Simulation summary

NaAgCl2 in P4/mmm (+0.8% biaxial strain in the (110) plane) was studied in SevenNet-l3i5 (machine-learned potential), where its atomic volume equals 23 Å3/atom.
trigonal HgAs2O6 in No. 162 was studied in PBEsol, where its lowest q = 0 optical phonon frequency ν_opt (minus sign if imaginary) equals 98.17 1/cm, its mean high-frequency relative permittivity equals 5.008 and its zero-frequency electronic refractive index (directional average) equals 2.238.
monoclinic hafnium zirconate in No. 7 (under biaxial strain of +0.5% in the (100) plane) was studied in SevenNet-l3i5 (machine-learned potential), where its atomic volume equals 12 Å3/atom.
Within PBE, hexagonal Mo2WReS8 in No. 187 is found to have a density of states within about 0.4 eV of the Fermi energy of 0.253 states/eV per atom.
Within LDA, rhombohedral Al2SeS in No. 160 is found to have a formation enthalpy of -0.8 eV/atom.
Within HSE06, trigonal MoWS2Se2 in No. 156 is found to have a calculated band-gap energy of 1.3 eV. Experiment gives MoWS2Se2 (alloy, P63/mmc) an optical gap of 1.74 eV (nanostructure, UV-Vis absorbance).
trigonal Ag2BaS2 in No. 164 was studied in PET-OMAD-S+D3(BJ) (machine-learned potential), where its C44 equals 10.89 GPa, its Poisson's ratio (Voigt–Reuss–Hill average) equals 0.374, its polycrystalline longitudinal sound velocity equals 3.818 km s⁻¹, its polycrystalline transverse sound velocity equals 1.713 km s⁻¹ and its Debye temperature from elastic constants equals 205.6 K.
cubic Os2RbC6 in No. 227 (in the unit cell of RbOs2O6) was studied in PBEsol, where its density of states within about 0.4 eV of the Fermi energy equals 0.669 states/eV per atom, its maximum spin magnetic moment on a single atom equals 0.000 μB and its spin polarization near EF equals 0.45 %.
tetragonal magnesium titanium trioxide in No. 99 was studied in PBEsol (remark: doubtful), where its CBM effective mass equals 0.95 m0.
tetragonal Ti2CaBaO6 in No. 123 was studied in rigid-ion Morse (force field), where its atomic volume equals 12 Å3/atom.
KLiNb2Se4 in P-3m1 (+3% uniaxial strain along [11-20], other dimensions held) was studied in PBEsol, where its E_strained − E_unstrained equals 7.127 meV atom⁻¹ and its applied uniaxial stress (σ > 0 for tension) equals 3.724 GPa.
rock-salt strontium monotelluride was studied in PBEsol, where its unit-cell parameter a equals 6.615 angstrom, its density ρ equals 4.938 g/cm^3 and its average nearest-neighbor distance ⟨dNN⟩ equals 3.308 angstrom. Experiment gives SrTe (Fm-3m) a = 6.65 Å (rock salt) and a density of 4.83 g/cm³ (rock-salt).
rhombohedral Ga2SbCl in No. 166 was studied in PET-MAD-S 1.6 (machine-learned potential), where its formation enthalpy equals -0.2 eV/atom.
Within SCAN, hexagonal RhHfGe in No. 189 (at p = 2 GPa) is found to have a density of states within about 0.2 eV of the Fermi energy of 0.571 states/eV per atom.
Li2PbO2 in C2/c was studied in HSE03, where its calculated band-gap energy equals 3.2 eV.
Within PBE, rock-salt zinc monoxide in No. 225 (under biaxial strain of +3% in the (001) plane) is found to have an E_strained − E_unstrained of 8.567 meV atom⁻¹ and an avg. in-plane stress (+ = tension) of 4.265 GPa.